When RbBiGeS4 (P21/c) (on the r2SCAN+rVV10 structure) is calculated with G0W0@r2SCAN, plus r2SCAN's shift by spin-orbit coupling, the computed E_gap is 2.59 eV. In experiments on RbBiGeS4 (monoclinic), the band gap is 2.23 eV. When orthorhombic CrAs is calculated with r2SCAN+rVV10, the cell volume per atom is 16.5 Å³ per atom. As measured, it has a volume of 15.57 Å³/atom (diffraction). We ran vdW-DF3-opt2 on AsSeI (P21/c) (remark: it relaxed far from the starting structure) and found that its computed smallest direct band-gap energy E_g,dir is 0.99 eV. When half-Heusler ZrNiSn (F-43m) is calculated with r2SCAN+D4, the bulk modulus is 134 GPa. When B2 YAg is calculated with DFT (r2SCAN), the cell volume per atom is 23.8 Å³ per atom. Experimentally, YAg (Pm-3m) has a volume of 23.70 Å³/atom (diffraction). We ran r2SCAN-L on wurtz-stannite AgCd2GaS4 and found that its cell volume per atom is 23.7 Å³ per atom. In the lab, it shows a volume of 23.30 Å³/atom (293 K, diffraction). When powellite (CaMoO4) is calculated with RPBE (remark: the highest polar mode's), the TO(Γ) frequency is 764 cm⁻¹. When MnP-type IrSi (Pnma) is calculated with BEEF-vdW, the lattice parameter along the a axis is 5.591 angstrom, the unit cell dimension b is 3.249 angstrom and the c lattice constant is 6.341 angstrom. In experiments on it, a = 5.546 Å (powder, on the paper's own axes). When NaCl-type LuN (at the r²SCAN equilibrium geometry) is calculated with B3LYP, the computed E_gap is 1.31 eV. Experimentally, it has a band gap of 1.6 eV (rock-salt). We ran LAK on strontianite (SrCO3) (Pnma) and found that its cell volume per atom is 13.1 Å³ per atom. Experimentally, SrCO3 (Pnma) has a volume of 12.76 Å³/atom (diffraction). When TlAgTe2 (I-4m2) is calculated with DFT (PBEsol), the cell volume per atom is 28.0 Å³ per atom. When TlAgTe2 (I-4m2) is measured, the volume is 29.23 Å³/atom (diffraction). We ran r2SCAN+U on Fe4O5 (Cmcm) and found that its spin magnetic moment of Fe is 3.96 Bohr magnetons and its spin magnetic moment of O is 0.07 Bohr magnetons. When NaCl-type BaS is calculated with B3LYP, the shear modulus (isotropic average) is 24.9 GPa, the effective isotropic Young modulus Y is 62.1 GPa, the ν (polycrystalline) is 0.245, the C11 is 85.5 GPa, the C12 is 18.2 GPa and the C13 is 18.2 GPa. We ran RPBE on CaZn2 (Imma) and found that its cell volume per atom is 22.4 Å³ per atom. When IrSe2 (Pnma) is calculated with optB88-vdW, the enthalpy of formation is -0.33 eV atom⁻¹. When alpha-Ge is calculated with rev-vdW-DF2, the C33 is 106 GPa, the C44 is 56.9 GPa and the C66 is 56.9 GPa. As measured, it has a C44 of 67.7 GPa (diamond structure, 298 K). When α-GeTe is calculated with vdW-DF-cx, the computed E_gap is 0.45 eV. In experiments on GeTe (R3m), the optical gap is 0.5 eV. When NaV2O4 (C2/c) is calculated with LAK, the computed smallest direct band-gap energy E_g,dir is 0.37 eV. When Cs2HgCl4 (Pnma) is calculated with optB86b-vdW, the lattice parameter along the a axis is 9.894 angstrom, the unit cell dimension b is 7.459 angstrom and the c lattice constant is 13.152 angstrom. When Cs2HgCl4 (Pnma) is measured, a = 9.814, b = 7.602, c = 13.42 Å (295 K, diffraction, on the paper's own axes). We ran DFT (LDA) on Dy-211 (BaDy2CuO5) and found that its enthalpy of formation is -3.06 eV atom⁻¹. We ran revPBE+D3 on TiS3 (P21/m) (remark: without LO-TO splitting) and found that its highest optical phonon frequency at Γ is 533 cm⁻¹. In the lab, TiS3 (P21/m) shows a highest zone-centre phonon of 562 cm⁻¹ (298 K, Ag mode, Raman). When ilmenite-type MgSiO3 is calculated with r2SCAN0, the bulk modulus is 227 GPa. Measurements on MgSiO3 (R-3) find a bulk modulus of 212 GPa (ilmenite, adiabatic). When Pt5Se4 (P21/c) is calculated with optB88-vdW, the cell volume per atom is 19.3 Å³ per atom. Experiment gives it a volume of 18.35 Å³/atom (diffraction). We ran rev-vdW-DF2 on CoP3 (Im-3) and found that its cell volume per atom is 14.3 Å³ per atom. In the lab, CoP3 (Im-3) shows a volume of 14.33 Å³/atom (diffraction). When alpha-NbO2 is calculated with DFT (PBEsol), the static dielectric constant ε_0 is 51.6. Experimentally, it has a static permittivity of 17.5 (low-temperature tetragonal, along c, 298 K, IR reflectance oscillator fit). We ran DFT (PBEsol) on Bi12TiO20 (I23) and found that its enthalpy of formation is -1.43 eV atom⁻¹. We ran HSE06+D3 on scheelite-type BaMoO4 (I41/a) and found that its shear modulus (isotropic average) is 27.5 GPa, its effective isotropic Young modulus Y is 72.5 GPa, its ν (polycrystalline) is 0.316, its C11 is 103 GPa, its C12 is 58.9 GPa and its C13 is 46.2 GPa. We ran DFT (r2SCAN) on chrysoberyl (BeAl2O4) and found that its cell volume per atom is 8.1 Å³ per atom. Experiment gives it a volume of 8.12 Å³/atom (298 K, diffraction). When BiVO2(SeO3)2 (P21/c) is calculated with HSE06, corrected for spin-orbit coupling (remark: it relaxed far from the starting structure), the computed smallest direct band-gap energy E_g,dir is 3.86 eV. We ran DFT (PBE) on NaBO2 (R-3c) and found that its enthalpy of formation is -2.26 eV atom⁻¹. When it is measured, the formation enthalpy is -977 kJ/mol, or -2.531 eV/atom (298 K). We ran DD-r2SCANH with spin-orbit coupling on cubic BaZrO3 (Pm-3m) (on the r2SCAN structure) and found that its computed E_gap is 5.57 eV. As measured, it has a band gap of 5.3 eV (cubic perovskite). We ran DFT (PBEsol) on ErCl3 (C2/m) and found that its enthalpy of formation is -2.35 eV atom⁻¹. Measurements on it find a formation enthalpy of -229.1 kcal/mol (298 K).